DFT results

orthorhombic Sn3S (tin sulfide) in Pmm2, No. 25 was studied in r2SCAN+rVV10, where its volume equals 26.5 Å³ per atom.
Within the Bethe-Salpeter equation (on r2SCAN's bands), monoclinic BaSn(AsO4)2 in C2/m, No. 12 is found to have a binding energy of the lowest singlet exciton by the Bethe-Salpeter equation of 0.778 eV, a height of the first bright exciton above the lowest singlet of 0.000 meV, a separation of the lowest singlet from the first that isn't dark of 0.000 meV, a total oscillator strength of the first bright exciton of 0.34 per nm³, a best-polarised oscillator strength of the first bright exciton of 1.0 per nm³ and a height of the lowest singlet exciton above the lowest triplet of 224.1 meV.
A (10-2) slab of monoclinic AgPdO2 (silver palladium oxide) in P2/m, No. 10 was studied in r2SCAN, where its work function equals 5.49 eV.
monoclinic Ag8Zn4In intermetallic in C2/m, No. 12 was studied in r2SCAN, where its density equals 9.50 g/cm³, its energy above competing phases equals 35 meV/atom, its cohesive energy equals 2.42 eV/atom and its states at Fermi level equals 0.28 per eV per atom.
Within HSE06+D3, hexagonal K3P (potassium phosphide) in P63/mmc, No. 194 is found to have a net moment of 0.00 μB per atom.
HgMoO4 in C2/c was studied in the study of doping limits (r2SCAN, against HSE06's band edges), where its n-type doping limit below the conduction-band bottom equals 0.64 eV and its p-type doping limit above the valence-band top equals 0.95 eV.
Within r2SCAN+rVV10, orthorhombic MgHgF4 (magnesium mercury fluoride) in Cmc21, No. 36 is found to have a theoretical band gap of 2.49 eV.
tetragonal TiIr was studied in r2SCAN, where its volume equals 14.9 Å³ per atom. Experiment gives TiIr (P4/mmm) a volume of 14.74 Å³/atom (diffraction).